Computed values

crystal  symmetry  theory  remark  total magnetic moment per atom [Bohr magnetons per atom]  observed
ThPd5Au2  I4/mmm  r²SCAN  -  0.00  -
Mg3HgSe4  P-43m  r2SCAN+rVV10  -  0.00  -
HfSb  P213  r2SCAN+rVV10  -  0.00  -
KTbPdO3  C2/m  r²SCAN  4f moments left out  0.00  -
Ca3MoO6  R3  r²SCAN  -  0.00  -
Ag2ZnGeSe2S2  C2  r2SCAN+rVV10  -  0.00  -
TaNbW  Fmm2  r²SCAN  -  0.00  -
MgB12  Fm-3m  r²SCAN  -  0.00  -
Mn3GaVSe8  R3m  r²SCAN  -  0.00  -
CdBeO2  I-42d  r2SCANh  -  0.00  -
Sr2AgHg  Amm2  r2SCAN+rVV10  -  0.00  -
Cs2Ti4O9  C2/m  r²SCAN  -  0.00  -
B2 ScAu  -  r2SCAN+rVV10  -  0.00  -
TaCd8Zn7Si16P32  I-4  r2SCANh  the magnetic order is undecided  0.02  -
Cd5TeSe4  R3m  r²SCAN  -  0.00  -
CaYRh2  P4/mmm  r2SCAN+rVV10  -  0.00  -
Mg3Al4Mo(HPO4)4(PO4)4·8H2O  P1  PBE0  the magnetic order is undecided  0.03  -
CuCoP2O7  P1  r2SCAN+U  -  0.00  -
CaRh6Si3Sb  P-6m2  r²SCAN  -  0.00  -
Na2SrNb2O7  I4/mmm  r2SCAN+rVV10  -  0.00  -
BaZrO3  I4/mcm  HSE  -  0.00  -
Lu3Co2Si3  Cmcm  r²SCAN  -  0.00  -
Mn3(BO3)2  Pnnm  r2SCAN+U  the magnetic order is undecided  0.00  -
Tb2NiBi4  P-4m2  r2SCAN+rVV10  4f moments left out  0.00  -
Cu4GeP8  I41/a  r2SCAN+rVV10  -  0.00  -
YCo5  P6/mmm  r²SCAN  -  1.32  saturation moment per atom 1.333 μB (4 K, saturation magnetisation)
NiPt3  R-3m  r²SCAN  the magnetic order is undecided  0.43  -
Na2Fe2Ge2N  C2/m  r²SCAN  -  0.00  -
Ca2NF  R-3m  r²SCAN  -  0.00  -
TlBi24Ga7O48  Cm  r2SCANh  -  0.00  -
Np2Ni3Si5  Ibam  r²SCAN  -  0.00  -
Na3TlAg2O6  C2/m  r2SCAN+rVV10  -  0.00  -